Bi3TiO7 in C222_1; DFT (r2SCAN); volume 14.0 Å³ per atom
ordered BeSe0.5S0.5 in P-4m2; DFT (r2SCAN); volume 15.8 Å³ per atom
Sr3Cu2Sc2O5Se2 in I4/mmm; DFT (r2SCAN); volume 16.0 Å³ per atom
Ba2Cu2ThS5 in C2/m; DFT (r2SCAN); volume 24.0 Å³ per atom [lab value: volume 23.49 Å³/atom (100 K, diffraction)]